YSF in P-6m2 by PBEsol → volume 16 Å³/atom; vs measured: YSF (P63/mmc): volume 19.75 Å³/atom (diffraction)
Rb3GaH6 in Fm-3m by r2SCAN → volume 17 Å³/atom
In3Ga3AlAs7 in R3m, fixed In3Ga3AlP7 cell by HSE12 → calculated band gap 1.6 eV
NbIrPb in F-43m by PBEsol (remark: doubtful) → static dielectric constant 35
HfNb3C4 in Cmmm by r²SCAN-L → formation energy -0.8 eV/atom
HgGeS in P3m1 by LDA (remark: doubtful: it relaxed to a cell whose proportions differ from the given one's by over 8%) → calculated band gap 0.0 eV
Ba2OsInO6 in Fm-3m by r2SCAN (remark: not the ground state) → calculated band gap 1.0 eV
PdNiGe in P4/nmm, +1.5% isotropic strain within the (110) plane by HSE06 → calculated band gap 0.0 eV
AgCu in P6_3/mmc by optB88-vdW → lowest optical phonon at the zone centre (negative if imaginary) 91.93 cm⁻¹
NbMo2 in Fmmm by vdW-DF2 → lowest optical phonon at the zone centre (negative if imaginary) 135.2 cm⁻¹
zinc-blende MgTe, uniaxial strain ε = -1.2% along [001] by HSE06 → calculated smallest direct gap 3.235 eV; vs measured: unstrained MgTe (F-43m): band gap 3.6 eV
Sc2GaN3 in Immm by PBEsol → calculated smallest direct gap 1.663 eV
ZrAgIn in F-43m by RPA@r²SCAN → formation energy -0.1 eV/atom
Cu4Zn2SiGeS8 in Pm by PBEsol → lowest optical phonon at the zone centre (negative if imaginary) 62.04 cm⁻¹
Co2RhNi3Cd6 in Immm by SevenNet-l3i5 (machine-learned potential) → formation energy 0.1 eV/atom
CsPbTlCl6 in P312, +1% isotropic strain within the (11-20) plane by LDA (remark: doubtful: it relaxed to a cell whose proportions differ from the given one's by over 8%) → calculated smallest direct gap 2.015 eV
Ba3Sn2S7 in I4/mmm by PBEsol → bulk modulus 54 GPa
GaAl6As5Sb2 in R3m by r2SCAN → formation energy -0.5 eV/atom
Li2BaSiS4 in I-42m by r²SCAN+D4 → lowest optical phonon at the zone centre (negative if imaginary) 95.67 cm⁻¹, mean electronic relative permittivity 4.302, long-wavelength refractive index (mean over directions) 2.074, birefringence (extraordinary less ordinary index) 0.016
YPd in Cmcm, +2.4% [010] uniaxial strain, lateral dimensions fixed by WC → density of states within about 0.2 eV of the Fermi level 0.704 states/eV per atom, mean Fermi velocity 4.661 10⁵ m/s
Al2SnSe in I-42d, fixed Al2SnTe cell by r2SCAN (remark: doubtful) → mean electronic relative permittivity 12.07, long-wavelength refractive index (mean over directions) 3.474
Y2LuAlO in P4/mmm by r2SCAN → formation energy -1.5 eV/atom
SrCoIn2 in Cmcm by PBEsol → transverse speed of sound in a polycrystal 2.056 km/s, elastic Debye temperature 241.1 K
Mg2Pb4S5Se in Pmm2 by vdW-DF (remark: doubtful) → hole mass (harmonic mean over directions) 0.461 m_e
Si4C3Ge in I-42m, +1.6% uniaxial strain along [001] by LDA → volume 12 Å³/atom
Mg2Zn2SnSiO8 in C2/m by r2SCAN → formation energy -2.3 eV/atom
BiSeO in I4/mmm by r2SCAN → hole mass (harmonic mean over directions) 0.629 m_e
RbNa2As in R-3m by SevenNet-0 (machine-learned potential) (remark: doubtful: it relaxed to a cell whose proportions differ from the given one's by over 8%) → lowest optical phonon at the zone centre (negative if imaginary) 50.42 cm⁻¹
Bi2ZrO5 in Cmc21 by r2SCAN → formation energy -2.1 eV/atom
Ta5NbCN2 in P3m1 by PBEsol → elastic constant C44 126.8 GPa, Poisson's ratio (Hill average) 0.290, longitudinal speed of sound in a polycrystal 5.637 km/s, transverse speed of sound in a polycrystal 3.065 km/s, elastic Debye temperature 428.9 K
InGaSe2 in P3m1, [11-20], [0001] shear strain component = +4.5% by rVV10 → energy relative to the unstrained cell 1.572 meV/atom, shear stress 0.371 GPa
MoNi3 in Pm-3n by rev-vdW-DF2 → volume 12 Å³/atom; vs measured: MoNi3 (Pmmn): volume 11.90 Å³/atom (diffraction)